Simulation summary

crystal; symmetry; system; observed; functional; remark; highest zone-center phonon frequency [cm⁻¹]
AlB₃P₂Bi₂; Cmm2; -; -; r²SCAN; without LO-TO splitting; 705
La₃GeTe₂; P3̄m1; -; -; PET-OMAD-S (machine-learned potential); without LO-TO splitting; 155
NbWS₂Te₂; P6̄m2; -; -; rVV10; without LO-TO splitting; 353
rock-salt BaO; Fm3̄m; -; highest zone-centre phonon 146 cm⁻¹ (infrared TO mode); LDA; without LO-TO splitting; 87
ordered KSbS₀.₅TeSe₀.₅; P1; -; -; GGA-PBEsol; without LO-TO splitting; 316
MgCdSn2Sb4; I-4; -; -; GGA-PBEsol; without LO-TO splitting; 254
RbSrSbCl₆; P312; lattice fixed to that of RbCaSbCl₆; -; HSE; without LO-TO splitting; 250
Sc₆WO₁₂; R3̄; lattice fixed to that of Ti₆WO₁₂; -; GGA-PBEsol; without LO-TO splitting; 917
Pb₃HgTe₄; Cmmm; -; -; PET-MAD-S 1.6 (machine-learned potential); without LO-TO splitting; 113
Cu₂ZrBi₂; P3̄m1; -; -; HSE12; without LO-TO splitting; 204
ordered Cd₀.₆Hg₀.₄Se; I4̄m2; -2% [100] uniaxial strain; -; MACE-MPA-0+D3(BJ) (machine-learned potential); without LO-TO splitting; 191
VW₂; C2/m; -; -; HSE; without LO-TO splitting; 306
Ag2GeS3; Cc; -; -; GGA-PBEsol; without LO-TO splitting; 400
Hf₄CuGeN₂; P6̄m2; -; -; GGA-PBEsol; without LO-TO splitting; 529
MgLa2TlN; P4/mmm; -; -; r²SCAN; without LO-TO splitting; 339
ordered Cd₀.₇₅Zn₀.₂₅S₀.₂₅Te₀.₇₅; R3m; -; -; PET-OMat-S+D3(BJ) (machine-learned potential); without LO-TO splitting; 269
Ti₄N₂AsSb; P6̄m2; -; -; GGA-PBEsol; without LO-TO splitting; 573
Ca₃SbBr₃; Pm3̄m; -; -; GGA-PBEsol; without LO-TO splitting; 225
ordered Mn₂FeGe₀.₅Si₀.₅; P4̄m2; -; -; r²SCAN; "doubtful; without LO-TO splitting"; 325
β-TaNO; P21/c; +2% biaxial strain in the (001) plane; unstrained TaNO (P21/c): highest zone-centre phonon 835 cm⁻¹ (powder, Raman at ambient conditions); r²SCAN; without LO-TO splitting; 812
Cd2AlBiO6; R3; -; -; r²SCAN; without LO-TO splitting; 619
BaTaNbO₆; Cm; +1.5% strain along the [001] axis, no transverse cell relaxation; -; GGA-PBEsol; without LO-TO splitting; 830
chalcopyrite ZnGeAs₂; I4̄2d; -1% [100] uniaxial strain; unstrained ZnGeAs2 (I-42d): highest zone-centre phonon 276 cm⁻¹ (room-temperature micro-Raman); r²SCAN; without LO-TO splitting; 273
CrPt₃; Pm3̄m; lattice fixed to that of CrAu₃; -; rVV10; without LO-TO splitting; 121
Nb₃Ge₂Sn; P3m1; -; -; GGA-PBEsol; without LO-TO splitting; 254
AgZn2GaS4; I-42m; -; -; r²SCAN; without LO-TO splitting; 361
AuPdSn; F4̄3m; -; -; GGA-PBEsol; without LO-TO splitting; 165
VRhSb; F4̄3m; pressurized to 2.5 GPa; -; CHGNet 0.3.0 (machine-learned potential); without LO-TO splitting; 156
La₂Rh₃Ni; R3̄m; -; -; GGA-PBEsol; without LO-TO splitting; 256
Rb₂LiIrCl₆; I4/m; -; -; LDA; without LO-TO splitting; 354
LaAgZnIn; F4̄3m; -; -; GGA-PBEsol; without LO-TO splitting; 146
CuNO3; R-3c; -; -; SevenNet-l3i5 (machine-learned potential); without LO-TO splitting; 1161